With DFT-r2SCAN, we obtain for As₂Cu₂S₃Zn [Amm2] a mean atomic volume of 19.4 A^3/atom.

With HSE06+D3, we obtain for HgWI6 [P-1] a calculated bandgap energy of 0.72 eV.

With DFT-r2SCAN, we obtain for GeMn₆Nb₆Si₅ [P6̄2m] a shear modulus G of 104 GPa and an E of 255 GPa.

Calculations on GeO₄Sn [I4₁/a] with r²SCAN+rVV10 yield an enthalpy of formation of -1.89 eV atom⁻¹.

With r²SCAN+rVV10, we obtain for Y2Sc2ZrP3 [Pnma] a mean atomic volume of 20.1 A^3/atom.

Calculations on Cr6C [Pmmm] with DFT-r2SCAN yield a site magnetic moment (max.) of 2.54 μ_B, a magnetisation μ_0M of 0.00 T, an abs(P(E_F)) of 0.00 % and an energy advantage of parallel spin alignment over the best alternative arrangement of -179 meV per magnetic atom.

As measured, BCo2 (I4/mcm) has a saturation moment per atom of 0.5222 μB (single crystal, easy-axis spontaneous magnetization from Arrott-Belov plots). With DFT-r2SCAN, we obtain for BCo₂ [I4/mcm] a net spin moment of 0.89 Bohr magnetons per atom.

Calculations on CaNb₂S₆ [Pbcn] with DFT-r2SCAN yield a net spin moment of 0.00 Bohr magnetons per atom.